BaSi₄O₉ in Ama2 by r2SCAN → volumetric mass density 3.14 g/cm3, decomposition energy (negative if stable) 20 meV atom⁻¹, cohesive energy 6.39 eV atom⁻¹
monazite-type YPO₄ by HSE06 → theoretical direct band gap 7.63 eV, theoretical band gap including spin-orbit coupling 7.62 eV; vs experiment: YPO4 (I41/amd): optical gap 8.55 eV (powder, 7 K, exciton peak in VUV luminescence excitation spectrum)
AgInSnSeS₃ in Ima2 by r2SCAN → volumetric mass density 5.23 g/cm3, decomposition energy (negative if stable) 3 meV atom⁻¹, cohesive energy 3.39 eV atom⁻¹
Ag₁₂Mo₄O₁₇ in P-4 by r2SCAN+U → volumetric mass density 6.42 g/cm3, decomposition energy (negative if stable) 67 meV atom⁻¹